r2SCAN predicts that monoclinic ZnBi2O4 in C2/m has a V/N of 15.1 Å^3/atom.

HSE06+D3 predicts that rhombohedral ZrSe2 in R-3m has a V/N of 26.7 Å^3/atom.

PBEsol predicts that Ni6AuAg3InSn in P3m1 has a V/N of 15.6 Å^3/atom.

PBEsol gives KRbGeI4 in Cmcm (remark: doubtful: it relaxed to a cell whose proportions differ from the given one's by over 8%) a V/N of 42.7 Å^3/atom.

PBEsol gives orthorhombic ZrTiPt2Si2 in Pmc2_1 a V/N of 15.3 Å^3/atom.

HSE06 gives monoclinic GaSi3Sn4Bi4 in Cm a V/N of 25.8 Å^3/atom.

r2SCAN gives tetragonal La2Pt2In in P4/mbm a V/N of 24.8 Å^3/atom.

r2SCAN gives ZrGa2Al3 in C2/c a V/N of 16.9 Å^3/atom.

PET-MAD-S 1.6 (machine-learned potential) gives Ca3Pt2Au in Cmmm a V/N of 21.6 Å^3/atom.

PBEsol predicts that hexagonal TiPdGe in P-6m2 has a V/N of 15.1 Å^3/atom. Experimentally, TiPdGe (P-62m) has a volume of 15.52 Å³/atom (293 K, diffraction).

r2SCAN predicts that orthorhombic NaLi2Lu3Rh3Sb3 in Imm2 has a V/N of 17.9 Å^3/atom.

PBEsol predicts that monoclinic MgZnSiO4 in P2/m has a V/N of 9.0 Å^3/atom.

PBEsol predicts that Ag5ZnP in P4/mmm has a V/N of 16.8 Å^3/atom.

MACE-MPA-0 (machine-learned potential) predicts that Zn2TaNb3N8 in R-3m has a V/N of 12.1 Å^3/atom.

EAM (force field) gives monoclinic CoPd3 in C2/m a V/N of 14.0 Å^3/atom.

PBEsol gives trigonal BaCd2N2 in P-3m1 a V/N of 17.5 Å^3/atom.

PET-OMAD-S (machine-learned potential) predicts that hexagonal TiAg2 in P6/mmm has a V/N of 16.5 Å^3/atom.

BEEF-vdW predicts that orthorhombic Zr2TeSe in Amm2 has a V/N of 22.3 Å^3/atom.

PBEsol predicts that monoclinic IrCo3Ni in Cm has a V/N of 11.4 Å^3/atom.

PBEsol gives tetragonal Au2ZnAt4 in I-42m a V/N of 36.2 Å^3/atom.

r2SCAN predicts that BaAu2GaGe in P4/nmm has a V/N of 22.7 Å^3/atom.

r2SCAN predicts that orthorhombic TiMo3 in Immm has a V/N of 15.6 Å^3/atom.

SevenNet-l3i5 (machine-learned potential) predicts that tetragonal MgYSc in P4/nmm has a V/N of 27.2 Å^3/atom.

PET-OMat-S (machine-learned potential) gives orthorhombic BaSrNi2Pb6 in Amm2 a V/N of 28.5 Å^3/atom.